Ti<sub>2</sub>FePt<sub>3</sub> (R-3m, no. 166)
functional: MACE-MPA-0 (machine-learned potential)
mean atomic volume: 15.8 Å³/atom

Fe3Co (Pmm2), on the lattice of Ru3Co
functional: DFT-PBEsol
mean nearest-neighbour (NN) spacing: 2.464 Å
average nearest-neighbor distance at the 12-coordinate Fe site: 2.657 Å

MoFeSn (P63/mmc)
functional: PET-OMat-S (machine-learned potential)
incompressibility: 148 GPa

Sr<sub>3</sub>Ni<sub>3</sub>SbAs<sub>2</sub> (I4<sub>1</sub>md, no. 109)
functional: DFT-PBE
net magnetization: 0.00 μB per atom

VN (Fm-3m), on the lattice of NbN
functional: MS2
net magnetization: 0.93 μB per atom

A-type lanthanum sesquioxide, under biaxial strain of +1.5% in the (10-10) plane
functional: PET-OMat-S (machine-learned potential)
E<sub>strained</sub> − E<sub>unstrained</sub>: 2.197 meV/atom
mean in-plane stress σ<sub>∥</sub> (positive = tensile): 1.366 GPa

ScInAlN<sub>3</sub> (P3m1, no. 156)
functional: AM05
average electron effective mass: 0.51 m0

diplatinum silicide (Pt<sub>2</sub>Si) (P6<sub>3</sub>/mmc, no. 194), P = 10 GPa
functional: SCAN
N(E) within ~0.2 eV of E<sub>F</sub>: 0.397 states/eV per atom

CoC2N2S2, sheet, +3% uniaxial strain in its plane, at right angles to a shortest lattice vector
functional: HSE03
maximum spin magnetic moment on a single atom: 0.916 μB

GeHf<sub>2</sub>O<sub>6</sub> (C222, no. 21)
functional: r2SCAN+rVV10
calculated direct band gap: 4.888 eV

ordered Zr<sub>0.25</sub>Ti<sub>0.75</sub>O<sub>2</sub> (P2/m, no. 10), under biaxial strain of -2% in the (010) plane
functional: DFT-PBEsol
frequency of the lowest Γ-point optical mode (negative values denote imaginary frequencies): -108.9 cm-1
mean electronic dielectric constant ε<sub>∞</sub>: 7.215
long-wavelength index of refraction (isotropic average): 2.686

Pt<sub>2</sub>Si<sub>3</sub> (P6<sub>3</sub>/mmc, no. 194)
functional: DFT-PBEsol
theoretical density: 9.973 g/cm³
mean nearest-neighbour (NN) spacing: 2.455 Å
length of lattice vector a: 3.903 Å
c-axis length: 11.97 Å
average Si-site bond length (first coordination sphere): 2.711 Å
experimental value: Pt2Si3 (P63/mmc): a = 3.841, c = 11.924 Å (film, X-ray diffraction)

zirconium chloride (ZrCl<sub>4</sub>) (P2/c, no. 13), P = 6 GPa
functional: PBE+D3(BJ)
mean atomic volume: 21.9 Å³/atom
experimental value: ZrCl4 (P2/c) at ambient pressure: volume = 27.82 Å³/atom (diffraction)

ThNi<sub>2</sub>P<sub>2</sub> (P4/nmm, no. 129), (100) plane strained biaxially by +2.25%, remaining dimensions unchanged
functional: DFT (LDA)
N(E) within ~0.2 eV of E<sub>F</sub>: 0.473 states/eV per atom

calcium carbonate (CaCO<sub>3</sub>) (Ama2, no. 40), P = 10 GPa
functional: HSE06@PBE
calculated direct band gap: 7.122 eV

MgO (Fm-3m)
functional: DFT-PBE
mean atomic volume: 9.6 Å³/atom
experimental value: volume = 9.34 Å³/atom (296 K, diffraction)